Calculated properties

| formula | symmetry | case | theory | remark | result | lab value |
|---|---|---|---|---|---|---|
| rhombohedral sodium metaniobate | No. 161 | - | PBE0@PBE | - | calculated band gap 5.48 eV | NaNbO3 (Pbcm): band gap = 3.4 eV (photoconductivity) |
| In<sub>8</sub>N<sub>7</sub>As | No. 8 | zinc atom occupying an indium lattice site (Zn<sub>In</sub>) (site 8 of 8), 6.25% Zn | PBE | - | lattice constant a 25.12 Å; lattice constant b 3.573 Å; lattice constant c 6.385 Å; mean distance from the doped site to its 4 nearest neighbours 2.279 Å; change in volume per atom -0.461 % | - |
| Ni<sub>3</sub>Al<sub>4</sub> | No. 2 | neutral nickel vacancy (V<sub>Ni</sub>) (8-fold site), 35-atom cell | r²SCAN | - | density of states within about 0.4 eV of the Fermi level 0.471 states/eV per atom | - |
| ZrMoS<sub>4</sub> | No. 187 | - | PBE+D3(BJ) | - | lattice constant a 3.336 Å; lattice constant c 12.02 Å | - |
| ordered Cd<sub>0.5</sub>Zn<sub>0.5</sub>F<sub>2</sub> | No. 65 | (010) surface plane, 14.0 Å film | PBE0@PBE | - | ionization potential 10.56 eV | - |
| zinc-blende beryllium selenide | No. 216 | - | PBE+D3(BJ)+SOC | - | volume 17.0 Å³ per atom | - |
| NbWTe4 | Cm, #8 | 2D slab, number of layers: 2 | LDA | - | density of states within about 0.2 eV of the Fermi level 0.567 states/eV per atom | - |
| ScZnInO<sub>4</sub> | No. 160 | (11-20) surface plane, 3.4 Å film | PBE | - | calculated band gap 2.25 eV | - |
| Zn2SeTe | P3m1 | (11-20) surface, 4.1 Å film | GLLB-SC | - | calculated band gap 4.61 eV | bulk ZnSe0.5Te0.5 (alloy, F-43m): band gap = 2.3 eV |
| Li<sub>2</sub>Ag<sub>2</sub>Cl<sub>3</sub>Br | No. 160 | (11-20) surface plane, 9.5 Å film | PBEsol | - | ionization potential 6.24 eV | - |
| KCu<sub>3</sub>S<sub>2</sub> | No. 12 | (100) surface plane, 13.2 Å film | PBEsol | - | calculated smallest direct gap 0.407 eV | bulk KCu3S2 (C2/m): band gap = 1.46 eV (powder, UV-vis absorption) |
| YSc<sub>2</sub>InN<sub>4</sub> | No. 119 | (100) surface plane, 4.7 Å film | PBE | - | surface energy 0.85 J/m² | - |
| Ga<sub>2</sub>NAs | No. 156 | (11-20) surface plane, 5.4 Å film | MACE-MPA-0 (machine-learned potential) | - | surface energy 0.39 J/m² | - |
| GaAl<sub>2</sub>N<sub>3</sub> | No. 156 | mercury atom occupying an aluminum lattice site (Hg<sub>Al</sub>) (site 3 of 4), 1 in 16 | HSE06 | - | calculated widest gap near the Fermi level 2.684 eV; calculated gap between filled and empty levels 0.000 eV; net spin moment of the cell 1 μB; largest spin moment on one atom 0.230 μB | GaAl2N3 (alloy, P63mc): band gap = 4.87 eV (film, optical transmittance and reflectance) |
| Y2Hf2O7 | C2/m | - | LDA | doubtful: it includes the strain energy of another functional's geometry | energy of formation -3.91 eV per atom | - |
| diamond (carbon) | - | substitutional nitrogen (N<sub>C</sub>), 1 in 54 | PBE | - | lattice constant a 3.578 Å; mean distance from the doped site to its 4 nearest neighbours 1.605 Å; change in volume per atom 0.365 % | - |